Au2GaSn2 (space group Cmc21), -1.2% uniaxial strain along [010] | HSE12s | calculated bandgap energy 0.00 eV
tetragonal MnVSrP2 (space group No. 119) | HSE06 (remark: doubtful) | calculated bandgap energy 0.00 eV
CaSnS2 (space group Fd-3m) | r2SCANh | calculated bandgap energy 2.43 eV
wurtzite CdS (space group No. 186), +1% [1-100] uniaxial strain, lateral dimensions fixed | PBEsol+D3(BJ) | calculated bandgap energy 0.94 eV; vs lab value: unstrained CdS (wurtzite, P63mc): band gap 2.53 eV (300 K)
hexagonal RuN3O3Br (space group No. 186), in the unit cell of FeN3O3Br | PBEsol | calculated bandgap energy 1.04 eV
monoclinic Ta3ZrC2 (space group No. 12), in the unit cell of TiTa3C2 | rev-vdW-DF2 | calculated bandgap energy 0.00 eV
C9H11NS3 (space group P1) | HSEsol | calculated bandgap energy 3.82 eV
orthorhombic In2GaN3 (space group No. 38) | HSE06 | calculated bandgap energy 0.94 eV
rhombohedral Y2MgSiSe6 (space group No. 148) | HSE06 | calculated bandgap energy 1.35 eV
monoclinic ReW2SSe5 (space group No. 8), biaxial ε∥ = -3%, (001) plane | mBEEF | calculated bandgap energy 0.00 eV
D03 Fe3Ge, biaxial ε∥ = -1%, (110) plane | PBEsol | calculated bandgap energy 0.00 eV
triclinic ordered Na0.25Li0.75O (space group No. 2), P-1-type order, 44% pairs of dissimilar atoms | DD-r2SCANH (remark: doubtful: the cells may differ in a second way, such as a distortion that only some of them made, so their differences needn't come from the stated change) | calculated bandgap energy 6.87 eV
Rb2Ge2PAs (space group P3m1) | HSE12s | calculated bandgap energy 0.96 eV
rhombohedral ordered MoSe1.5Te0.5 (space group No. 160) | HSE06 | calculated bandgap energy 0.96 eV; vs lab value: MoSe1.5Te0.5 (alloy, P63/mmc): optical gap 1.42 eV (1 layer, photoluminescence peak)
monoclinic Ti6C3S2 (space group No. 12), biaxial ε∥ = +2%, (100) plane | HSEsol | calculated bandgap energy 0.00 eV
monoclinic SOI2 (space group No. 11) | RS-DDH | calculated bandgap energy 2.05 eV
tetragonal Al3Co3Ti2 (space group No. 99) | HSE06 | calculated bandgap energy 0.00 eV
orthorhombic ZrIn2MgN4 (space group No. 25) | HISS | calculated bandgap energy 1.82 eV
hexagonal CuKH3 (space group No. 194) | MGGAC | calculated bandgap energy 0.00 eV
monoclinic S (space group No. 15), under 6 GPa pressure | LC-ωPBE | calculated bandgap energy 6.75 eV; vs lab value: S (native sulfur, Fddd) at ambient pressure: band gap 2.6 eV (approximate)
TiAlMo5 (space group Fmm2), at 6 GPa | HSE06 | calculated bandgap energy 0.00 eV
tetragonal PCl5 (space group No. 129) | HSE06+D3(BJ) | calculated bandgap energy 2.56 eV
tetragonal AlKSe2 (space group No. 122), under 2 GPa pressure | r2SCAN | calculated bandgap energy 3.43 eV
orthorhombic C4H11NO2Se (space group No. 31), in the unit cell of C4H11NO2S | TASK | calculated bandgap energy 5.56 eV